DFT results

## ScNbS4 (No. 10), two-dimensional (2D) nanosheet, thickness 1 layer
PBE+D3(BJ) results
work function Φ: 6.1 eV

## BaSr3Sc2Nb2O12 (No. 99)
MACE-MPA-0 (machine-learned potential) results
heat of formation: -3.2 eV/atom

## YScN2, (110)-oriented slab, t_film ≈ 10 Å, surface ∥ parent {100}_cubic
hybrid DFT (HSE06) results
IP: 3.7 eV

## Pb2SSe (110) surface (No. 99), 15.3 Å slab
hybrid DFT (HSE06) results
calculated VBM–CBM gap: 1.1 eV
observed: bulk PbS0.5Se0.5 (alloy, Fm-3m): band gap = 0.33 eV (300 K)

## galena (PbS) (No. 225)
rev-vdW-DF2 results
K0: 52 GPa
observed: bulk modulus = 51 GPa (alpha, rock salt (B1), angle-dispersive powder XRD in DAC)

## SnPb5C2Ge4 (No. 5)
DFT-PBEsol results
electronic density of states near the Fermi level (within about 0.4 eV): 0.268 states/eV per atom
Sn3CGe2–Pb3CGe2 mixing energy (I-4m2 endmembers as reference): -1.849 meV/atom

## WMoSe4 (P-6m2)
hybrid DFT (HSE06) results
calculated largest eigenvalue gap in the neighborhood of the Fermi level: 1.277 eV
calculated electronic gap between occupied and empty levels: 1.277 eV
observed: Mo0.5W0.5Se2 (monolayer, P63/mmc): optical gap = 1.57 eV (monolayer, 300 K, photoluminescence)

## InGa4PSb4 (010) surface (No. 8), 8.6 Å slab
DFT-PBEsol results
average nearest-neighbor distance: 2.542 Å
film thickness (nucleus to nucleus): 7.284 Å
shortest interatomic distance d_min: 2.317 Å